{"formula": "Zr2Ge2PI", "sg": "P4mm", "xc": "PET-MAD-S 1.6 (machine-learned potential)", "E_form [eV per atom]": -0.76}
{"formula": "sigma-Ni₂P₂O₇", "sg": "P2₁/c, monoclinic", "xc": "PBEsol", "remark": "not the ground state", "maximum spin magnetic moment on a single atom [μ_B]": 1.619}
{"formula": "Ni2 Sr1 Ti1 Zn1", "sg": "Amm2, orthorhombic", "xc": "r2SCAN", "distance from Sr to its farthest first-shell neighbor [Å]": 3.371}
{"formula": "Cs1 H2 Li1 O2", "sg": "Pm, monoclinic", "xc": "r2SCAN+D3(BJ)", "remark": "doubtful: it includes the strain energy of another functional's geometry", "E_form [eV per atom]": -1.49}
{"formula": "Ta2MoC3", "sg": "I4/mmm", "xc": "PET-OMat-S (machine-learned potential)", "atomic volume [Å³/atom]": 11.0}
{"formula": "L10 CoNi", "xc": "PET-OMat-S (machine-learned potential)", "elastic stiffness coefficient c44 [GPa]": 133.4, "νH": 0.290, "longitudinal sound velocity vl (polycrystalline) [km/s]": 5.944, "transverse elastic wave velocity in the polycrystal [km/s]": 3.233, "Debye temperature from elastic wave velocities [K]": 485.4}
{"formula": "Al1 Cu1 O2", "sg": "R3m, rhombohedral", "case": "under 4.5 GPa", "xc": "PBE", "atomic volume [Å³/atom]": 9.6, "measured": "Al1 Cu1 O2 (R-3m) at ambient pressure: volume = 10.04 Å³/atom (diffraction)"}
{"formula": "Ge1 N8 Pb1 Si4", "sg": "Pm, monoclinic", "xc": "PBE", "E_form [eV per atom]": -0.40}
{"formula": "ZrTiCo2P2", "sg": "P-4m2", "xc": "PET-OMat-S+D3(BJ) (machine-learned potential)", "B0 [GPa]": 187}
{"formula": "In1 Te1", "sg": "P6̄m2, hexagonal", "xc": "PBE0", "calculated direct gap Eg,dir [eV]": 1.404, "measured": "In1 Te1 (tetragonal TlSe-type, I4/mcm): band gap = 0.4 eV (77 K, scanning tunnelling spectroscopy)"}
{"formula": "B2NP", "sg": "P3m1", "xc": "SevenNet-l3i5 (machine-learned potential)", "remark": "doubtful: it relaxed to a cell whose proportions differ from the given one's by over 8%", "lowest Γ-point phonon frequency excluding acoustic modes (imaginary reported as negative) [cm-1]": 272.1}
{"formula": "Fe1 Ga1 Mn4 O7", "sg": "P6₃/mmc, hexagonal", "xc": "PBE+U", "lattice parameter a [Å]": 3.351, "unit cell dimension c [Å]": 34.28}
{"formula": "Co2 Mo1 Ti1", "sg": "Cmmm, orthorhombic", "xc": "LDA", "atomic volume [Å³/atom]": 12.2}
{"formula": "S1 Se7 W4", "sg": "Cm, monoclinic", "case": "-1% isotropic strain within the (001) plane", "xc": "PBE0@PBE", "calculated VBM–CBM gap [eV]": 1.86}
{"formula": "B1 Re3", "sg": "Cmcm, orthorhombic", "case": "uniaxially strained by -1.5% along [100]", "xc": "PBEsol", "calculated VBM–CBM gap [eV]": 0.00, "measured": "unstrained B1 Re3 (Cmcm): band gap = 0 eV (a metal, no gap)"}
{"formula": "rhombohedral BaTiO₃", "sg": "R3m, rhombohedral", "case": "-1% isotropic strain within the (0001) plane", "xc": "rigid-ion Morse (force field)", "remark": "doubtful", "elastic strain energy [meV atom⁻¹]": 3.124, "mean in-plane stress σ∥ (positive = tensile) [GPa]": -3.967}
{"formula": "Ni", "sg": "Fm-3m", "case": "+2.4% biaxial strain in the (111) plane, other dimensions held", "xc": "PBEsol", "density of electronic states g(E) within roughly 0.2 eV on either side of the Fermi level [states/eV per atom]": 1.829, "average band velocity magnitude at EF [10⁵ m/s]": 2.665, "degree of spin polarisation around EF [%]": -79.88, "maximum spin magnetic moment on a single atom [μ_B]": 0.642, "measured": "unstrained Ni (fcc, Fm-3m): ordered moment = 0.6 μB (for Ni, 0 K, neutron diffraction)"}
{"formula": "C5 Si4 Sn1", "sg": "P3m1, trigonal", "xc": "PBE", "CBM effective mass [m_e]": 0.42}
{"formula": "Cu1 O1 Sb1 Se1", "sg": "R3m, rhombohedral", "case": "under 8 GPa", "xc": "PBEsol", "atomic volume [Å³/atom]": 16.6}
{"formula": "HfZrO4", "sg": "P-4m2", "case": "at 3 GPa", "xc": "r2SCAN", "CBM effective mass [m_e]": 0.88}
{"formula": "Al2 As1 P1", "sg": "R3m, rhombohedral", "case": "under 2 GPa", "xc": "PBE", "volumetric change [%]": -2.510}
{"formula": "NbCrN", "sg": "P4/nmm", "xc": "PBE", "density of electronic states g(E) within roughly 0.2 eV on either side of the Fermi level [states/eV per atom]": 0.386}
{"formula": "Cd1 Ga4 Mg1 O8", "sg": "F4̄3m, cubic", "case": "uniaxially strained by +1% along [110]", "xc": "PBEsol", "remark": "doubtful", "directionally averaged hole effective mass (harmonic mean) [m_e]": 1.032}
{"formula": "WMo3Ir2Pt2", "sg": "Pmm2", "xc": "PET-OMAD-S (machine-learned potential)", "atomic volume [Å³/atom]": 14.7}
{"formula": "sinoite (Si₂N₂O)", "case": "biaxially strained by +3.6% in the (010) plane, cell otherwise fixed", "xc": "PBE+D4", "elastic strain energy [meV atom⁻¹]": 32.27, "mean in-plane stress σ∥ (positive = tensile) [GPa]": 12.03}
{"formula": "Ge1 Si1", "sg": "P3m1, trigonal", "xc": "PBEsol", "atomic volume [Å³/atom]": 21.2}
{"formula": "Ge3 N8 Si3", "sg": "Pm, monoclinic", "case": "-0.8% isotropic strain within the (001) plane", "xc": "PET-OMAD-S (machine-learned potential)", "atomic volume [Å³/atom]": 11.3}
{"formula": "C1 Hf1 N4 Zr4", "sg": "R3m, rhombohedral", "case": "+1.5% isotropic strain within the (0001) plane", "xc": "optB86b-vdW", "density of electronic states g(E) within roughly 0.2 eV on either side of the Fermi level [states/eV per atom]": 0.313}
{"formula": "Al4 Fe1 Mn1 O8", "sg": "I4̄m2, tetragonal", "xc": "r2SCAN", "maximum spin magnetic moment on a single atom [μ_B]": 4.460}
{"formula": "chalcopyrite MgSiAs2", "sg": "I-42d", "xc": "r2SCAN", "directionally averaged hole effective mass (harmonic mean) [m_e]": 0.260, "Voigt–Reuss–Hill shear modulus [GPa]": 32.33, "Young's modulus E in the Hill approximation [GPa]": 83.33, "elastic stiffness coefficient c11 [GPa]": 106.0, "elastic stiffness coefficient c12 [GPa]": 45.46}
{"formula": "double perovskite Sr₂ZnTeO₆", "sg": "I4/m, tetragonal", "xc": "PBEsol", "calculated direct gap Eg,dir [eV]": 1.714, "measured": "Sr2ZnTeO6 (C2/m): band gap = 4.14 eV (powder, 298 K, diffuse reflectance)"}
{"formula": "W2SSe3", "sg": "P3m1", "xc": "vdW-DF-C09", "calculated direct gap Eg,dir [eV]": 1.353}